Computed values

Q: What does DFT (PBEsol) give for the Hf-Ru compound Hf₅Ru₃ (space group No. 123)?
A: The ΔE_f is -0.5 eV/atom.

Q: What does HSE06 hybrid DFT give for SrCu₂S₂ (strontium copper sulfide) (space group No. 164)?
A: The calculated smallest valence-to-conduction band gap at the same k-point is 2.166 eV.

Task: estimate the PET-OMat-S (machine-learned potential) result for Au2HgSnTeSe3 (space group Cm) (remark: without LO-TO splitting).
Answer: highest phonon wavenumber at q = 0 (without LO–TO splitting) 205 cm⁻¹

Q: What does DFT (PBEsol) give for RbKZn2Sb2 (space group P-3m1)?
A: The lowest zone-center optical phonon frequency (negative if imaginary) is 38.22 cm⁻¹.

Task: estimate the HSE12s+SOC result for the Ca-Li compound CaLi (space group No. 221).
Answer: calculated energy gap 0.0 eV

Task: estimate the DFT-LDA result for BaAl₂S₄ (barium aluminum sulfide) (space group No. 97) (remark: without LO-TO splitting).
Answer: highest phonon wavenumber at q = 0 (without LO–TO splitting) 511 cm⁻¹

Task: estimate the PET-MAD-S 1.6 (machine-learned potential) result for LiAlTe₂ (lithium aluminum telluride) (space group No. 164).
Answer: C44 10.53 GPa, Poisson's ratio (Hill) 0.309, polycrystalline longitudinal elastic wave velocity v_l 3.495 km/s, transverse acoustic velocity v_T in polycrystalline form 1.837 km/s and elastic Debye temperature θ_D 211.0 K

Q: What does WC give for RbCdP (rubidium cadmium phosphide) (space group No. 129)?
A: The calculated energy gap is 0.3 eV.

Q: What does HSE06 hybrid DFT give for TiSrSi₂O₇ (space group No. 63) (+0.75% strain applied along the [001] axis)?
A: The calculated energy gap is 5.8 eV.

Q: What does DFT-LDA give for the Sc-Rh-Au compound ScRhAu₂ (space group No. 123)?
A: The C33 is 271.0 GPa, the C44 is 108.5 GPa, the Poisson's ratio (Hill) is 0.326, the polycrystalline longitudinal elastic wave velocity v_l is 4.553 km/s, the transverse acoustic velocity v_T in polycrystalline form is 2.312 km/s and the elastic Debye temperature θ_D is 307.5 K.

Task: estimate the WC result for HgMnSeTe (space group No. 8).
Answer: net spin moment 0.0 μB per atom

Q: What does DFT-LDA give for Pb4SSeTe2 (space group R-3m)?
A: The C33 is 78.71 GPa, the C44 is 52.39 GPa, the Poisson's ratio (Hill) is 0.251, the polycrystalline longitudinal elastic wave velocity v_l is 3.382 km/s, the transverse acoustic velocity v_T in polycrystalline form is 1.950 km/s and the elastic Debye temperature θ_D is 210.5 K.

Q: What does HSE06 hybrid DFT give for RuPdO₂ (ruthenium palladium oxide) (space group No. 166)?
A: The volume per atom is 11 Å³ per atom.

Q: What does r2SCAN meta-GGA give for In4AlAs5 (space group I-4)?
A: The lowest zone-center optical phonon frequency (negative if imaginary) is 64.62 cm⁻¹.

Q: What does PET-MAD-S 1.6 (machine-learned potential) give for Na₂TiO₃ (sodium titanium oxide) (space group No. 44)?
A: The volume per atom is 12 Å³ per atom.

Task: estimate the r2SCAN meta-GGA result for CaSrNCl (space group No. 160).
Answer: static dielectric constant ε_0 13

Task: estimate the r2SCAN meta-GGA result for the Y-Pt compound YPt₅ (space group No. 216).
Answer: volume per atom 17 Å³ per atom

Q: What does HSE06 hybrid DFT give for Ca4S3Se (space group P4/mmm) (at 1 GPa)?
A: The volume per atom is 24 Å³ per atom.

When YZn5 (P6/mmm) is measured, the volume is 17.00 Å³/atom (diffraction).
Task: estimate the optPBE-vdW result for the Y-Zn compound YZn₅ (space group No. 216).
Answer: volume per atom 18 Å³ per atom

Task: estimate the rev-vdW-DF2 result for KAuTe (potassium gold telluride) (space group No. 194).
Answer: calculated energy gap 0.0 eV

Task: estimate the DFT (PBEsol) result for Zn₂K₂AsSb (space group No. 187).
Answer: B_0 30 GPa

Q: What does r2SCAN+SOC give for Sr2MgAlIn2 (space group Cm) (remark: doubtful: it includes the strain energy of another functional's geometry)?
A: The ΔE_f is -0.4 eV/atom.

Task: estimate the PET-MAD-S 1.6+D3(BJ) (machine-learned potential) result for the Na-Pt compound Na₂Pt (space group No. 225).
Answer: ΔE_f 0.1 eV/atom

Q: What does DFT (PBEsol) give for Li₄MgZn₃As₄ (lithium magnesium zinc arsenide) (space group No. 215)?
A: The polycrystalline longitudinal elastic wave velocity v_l is 5.108 km/s, the transverse acoustic velocity v_T in polycrystalline form is 3.105 km/s and the elastic Debye temperature θ_D is 392.8 K.